Mg3Cr4(PO4)6 [P-1]
functional: r2SCAN+U
volume: 10.8 Å³/atom

NdZn5 [P6/mmm]
functional: DFT-r2SCAN
volume: 17.2 Å³/atom
experiment: volume 17.88 Å³/atom (diffraction)

Sc2Ni2Zn [Immm]
functional: DFT-r2SCAN
volume: 15.7 Å³/atom

Mg2AgZnGa [P2_1/m]
functional: DFT-r2SCAN
volume: 18.1 Å³/atom